DFT results

AgCuZn2 (I-4m2) by PET-OMat-S (machine-learned potential) (remark: without LO-TO splitting) => highest-frequency Γ mode without LO–TO splitting 183 cm^-1
NaO (P6$_{3}$/mmc) by r2SCAN (remark: without LO-TO splitting) => highest-frequency Γ mode without LO–TO splitting 783 cm^-1; vs measured: NaO (P-62m): highest zone-centre phonon 793 cm⁻¹ (powder, Raman spectroscopy)
Ni5Ag (P4/mmm), on the lattice of Pd5Ag by HSE06 (remark: doubtful: a control may not isolate what it is meant to, or may not be quite as described; without LO-TO splitting) => highest-frequency Γ mode without LO–TO splitting 227 cm^-1
PdAu$_{2}$In (P4/mmm) by PET-OMAD-S (machine-learned potential) (remark: without LO-TO splitting) => highest-frequency Γ mode without LO–TO splitting 162 cm^-1
orthorhombic CuGeO3 (Pmma), -0.5% uniaxial strain along [010] by rVV10 (remark: not the ground state; without LO-TO splitting) => highest-frequency Γ mode without LO–TO splitting 784 cm^-1; vs measured: unstrained CuGeO3 (Pmma): highest zone-centre phonon 879 cm⁻¹ (Raman scattering)
CoAlSi (P2$_{1}$/m) by SevenNet-0 (machine-learned potential) (remark: without LO-TO splitting) => highest-frequency Γ mode without LO–TO splitting 373 cm^-1
AgSnSb (F$\bar{4}$3m) by PBEsol+D3(BJ) (remark: without LO-TO splitting) => highest-frequency Γ mode without LO–TO splitting 123 cm^-1
GaSF (R3m) by BEEF-vdW (remark: without LO-TO splitting) => highest-frequency Γ mode without LO–TO splitting 610 cm^-1
Pt2Si (I4/mmm), +2% uniaxial strain along [001] by PBEsol (remark: without LO-TO splitting) => highest-frequency Γ mode without LO–TO splitting 336 cm^-1
Ba$_{2}$Mg$_{2}$SeS$_{3}$ (Pmm2), under uniaxial strain of +2% in the [001] direction by r2SCAN (remark: without LO-TO splitting) => highest-frequency Γ mode without LO–TO splitting 340 cm^-1
1T-TiS2 (P-3m1), +2.25% shear strain between [11-20] and [1-100] by vdW-DF-cx (remark: without LO-TO splitting) => highest-frequency Γ mode without LO–TO splitting 374 cm^-1
ScInN$_{2}$ (Cmmm) by PBEsol (remark: without LO-TO splitting) => highest-frequency Γ mode without LO–TO splitting 548 cm^-1